Calculated properties

compound  symmetry  system  functional  cell volume per atom [Å³ per atom]  experiment
Sr2LaNbO6  P4/mmm  -  GGA-PBE  16.4  -
GaAlN2  P3m1, #156  -  GGA-PBEsol  10.9  -
Li2TaNbO6  R-3  -  GGA-PBE  10.9  -
Hf2Ti2C3N  R-3m, #166  +1% biaxial strain in the (0001) plane  PET-OMat-S (machine-learned potential)  11.4  -
Zn6SeSTe4  P3  -  r²SCAN  25.9  -
CaLaTi2O6  Fm-3m  at 4.5 GPa  r²SCAN  11.6  -
InB7N8  Imm2, #44  -  PET-MAD-S 1.6+D3(BJ) (machine-learned potential)  10.4  -
vanadium diboride (VB2)  P63/mmc, #194  -  r²SCAN  8.3  VB2 (P6/mmm): volume = 7.82 Å³/atom (diffraction)
2H-copper indium oxide  P63/mmc, #194  -  r2SCAN+rVV10  13.5  CuInO2 (R-3m): volume = 13.60 Å³/atom (diffraction)
wurtzite boron phosphide  -  -  PBE+D3(BJ)  11.4  BP (F-43m): volume = 11.68 Å³/atom (diffraction)
CoNi3Si8  C2/m, #12  -  DFT-LDA  12.4  -
SnGeO4  Pnc2  +3% biaxial strain in the (001) plane  r²SCAN  10.9  -